First-principles data

Compound  Space group  System  Functional  Remark  Result  observed
diamond-cubic germanium  -  -  DFT-LDA  -  N(E) within ~0.4 eV of EF 0.038 states/eV per atom; G_Hill 50.14 GPa; E_Hill 122.1 GPa; C11 121.5 GPa; C12 47.50 GPa; C44 61.48 GPa  shear modulus = 54.8 GPa, Young's modulus = 128 GPa, C11 = 126 GPa (diamond, 300 K), C12 = 48.3 GPa (diamond, 300 K), C44 = 67 GPa (cubic, single crystal, 298 K, adiabatic)
ZnSiN2  P3m1  -2% biaxial strain in the (0001) plane  PBE+D3(BJ)  -  CBM effective mass 0.31 m_0  -
phase III potassium nitrate  -  pressure: 16 GPa  GGA-PBEsol  -  lowest Γ-point phonon frequency excluding acoustic modes (imaginary reported as negative) 228.0 cm^-1; direction-averaged lattice contribution to the thermal conductivity at 300 K 5.174 W/m·K; κL (⊥ c, 300 K) 5.783 W/m·K; c-axis phonon thermal conductivity κph at T = 300 K 3.956 W/m·K; mean κ_lat of the monoisotopic crystal at T = 300 K 5.188 W/m·K  KNO3 (Pnma) at ambient pressure: thermal conductivity = 2.1 W/(m K) (273 K, sample pressed at 8000 atm), thermal conductivity = 2.1 W/(m K) (polycrystal, 273 K, pressed at 8000 atm)
BeTe  F-43m  +3.6% biaxial strain in the (110) plane  SCAN  -  atomic volume 23.7 A^3/atom  -
Sc2Si  No. 194  in the Sc2Al lattice  GGA-PBEsol  -  ρλ figure of merit for c-axis transport 6.205 10⁻¹⁶ Ω m²  -
gamma-TiAl  P4/mmm  -  GGA-PBE  -  N(E) within ~0.2 eV of EF 0.910 states/eV per atom; ⟨vF⟩ 3.682 10⁵ m/s; direction-averaged Drude plasma frequency 4.835 eV; ωp (basal plane) 5.019 eV; intraband plasma frequency ωp (E ∥ c) 4.445 eV; direction-averaged ρλ 8.789 10⁻¹⁶ Ω m²  -
cubic boron arsenide  -  (001)-plane biaxial strain: -1.5%  GFN1-xTB (tight binding)  -  atomic volume 12.8 A^3/atom  unstrained BAs (F-43m): volume = 13.63 Å³/atom (diffraction)
YScN2  P3m1  -  HSE06 hybrid DFT  -  theoretical minimum direct band gap 2.863 eV  -
B2 PdCu  Pm-3m  +3% biaxial strain in the (110) plane, other dimensions held  r2SCAN meta-GGA  doubtful  N(E) within ~0.2 eV of EF 0.572 states/eV per atom  -
TiTa2Ru3  P4/mmm  -  MACE-MPA-0 (machine-learned potential)  -  K0 221 GPa  -
InGaAlP3  P3m1  +2.4% uniaxial strain along [0001], other dimensions held  GGA-PBEsol  -  average distance from each atom to its closest neighbor 2.414 Å; minimum distance from Ga to its nearest neighbors 2.399 Å; first-shell Ga bond distance (max.) 2.414 Å  -
ZrVSi2  P4/mmm  -  GGA-PBEsol  -  C13 35.22 GPa; C33 311.2 GPa; C44 16.86 GPa; direction-averaged Drude plasma frequency 3.472 eV; ωp (basal plane) 3.397 eV; intraband plasma frequency ωp (E ∥ c) 3.617 eV  -